Simulation summary

With HSE, we obtain for CsRb5Mg5Br2Cl14 (space group Cmc2_1) a calculated electronic band gap of 6.09 eV.
Calculations on aluminum oxyfluoride (space group Pnma) with HSE yield a calculated electronic band gap of 7.32 eV.
With HSE, we obtain for ordered Mg0.5Hg0.5Se0.5S0.5 (space group R3m) a calculated electronic band gap of 1.24 eV.
Calculations on CaHf12PbGe4C6 (space group P-6) with r²SCAN yield a calculated electronic band gap of 0.00 eV.
Calculations on Ag6(SO4)(SeO4)F2 (space group F-43m) with r²SCAN+rVV10 yield a calculated electronic band gap of 0.51 eV.
Calculations on TlCuMg23Cd7S32 (space group Cm) with r²SCANh yield a calculated electronic band gap of 1.77 eV.
With HSE, we obtain for Sm2Zr2O5S2 (space group I4/mmm) (remark: 4f levels left out) a calculated electronic band gap of 3.37 eV.
With HSE, we obtain for BiCuBr4 (space group P-1) a calculated electronic band gap of 2.84 eV.
Calculations on Li2ZnSnS4 (space group C2/m) with r²SCAN+rVV10 yield a calculated electronic band gap of 1.68 eV. As measured, Li2ZnSnS4 (Pc) has a band gap of 2.87 eV (powder, diffuse reflectance).
With r²SCAN, we obtain for Ba13Ta16O48 (space group P4/mmm) a calculated electronic band gap of 0.00 eV.
Calculations on WMoSe2S2 (space group P-6m2) with DD-RSH-CAM with spin-orbit coupling yield a calculated electronic band gap of 1.27 eV. As measured, WMoSe2S2 (alloy, P63/mmc) has an optical gap of 1.74 eV (nanostructure, UV-Vis absorbance).
Calculations on Cd2ZnBeS4 (space group I-4) with an optimally tuned hybrid with spin-orbit coupling yield a calculated electronic band gap of 3.68 eV.
With HSE, we obtain for β-Ga2Se3 (space group Cc) a calculated electronic band gap of 2.13 eV. In the lab, Ga2Se3 (Cc) shows a band gap of 2.04 eV (β, 77 K, indirect, electroabsorption).
Calculations on Zn15Sn8GeO32 (space group C2/m) with r²SCANh yield a calculated electronic band gap of 1.10 eV.
With r²SCAN+rVV10, we obtain for KLa3Pd2Te3 (space group P-3m1) a calculated electronic band gap of 0.00 eV.
With r²SCAN, we obtain for Zr4Hg4C3 (space group P-3m1) a calculated electronic band gap of 0.00 eV.
With r²SCAN, we obtain for Hf4Mn7Bi4 (space group P-3m1) a calculated electronic band gap of 0.00 eV.
With HSE, we obtain for SnICl (space group Pmmn) a calculated electronic band gap of 2.48 eV.
With HSE, we obtain for ordered Cd0.25Zn0.75Te (space group I-42m) a calculated electronic band gap of 2.07 eV.
With r²SCANh, we obtain for RbScTe2 (space group R-3m) a calculated electronic band gap of 1.71 eV.
With r²SCAN, we obtain for LiMnAl2 (space group P4/mmm) a calculated electronic band gap of 0.00 eV.
With HSE, we obtain for Y3BiO3 (space group C2/m) a calculated electronic band gap of 0.72 eV.
With r²SCAN+rVV10, we obtain for Ni2Mn2Th5N9 (space group Immm) a calculated electronic band gap of 0.00 eV.
Calculations on AgZn14Hf13O42 (space group P1) with HSE yield a calculated electronic band gap of 1.83 eV.
With DD-r²SCANH with spin-orbit coupling, we obtain for Cu2Ga2Te3S (space group C2) a calculated electronic band gap of 1.27 eV.
With r²SCAN, we obtain for V4Si5As3 (space group P4mm) a calculated electronic band gap of 0.00 eV.
With HSE, we obtain for Bi2Sn4SiO13 (space group C2/c) a calculated electronic band gap of 2.90 eV.
With r²SCAN, we obtain for ordered Mg0.75Cd0.25O (space group Cmmm) a calculated electronic band gap of 3.09 eV.
With DD-r²SCANH, we obtain for scandium aluminate perovskite (space group Pnma) a calculated electronic band gap of 7.66 eV.
With HSE, we obtain for BiMn3(IO3)(SeO3)7 (space group P1) a calculated electronic band gap of 1.82 eV.
Calculations on BiSbF7 (space group P1) with HSE yield a calculated electronic band gap of 5.02 eV.
Calculations on KSc29Zr6As28Te14 (space group P-3) with r²SCAN yield a calculated electronic band gap of 0.00 eV.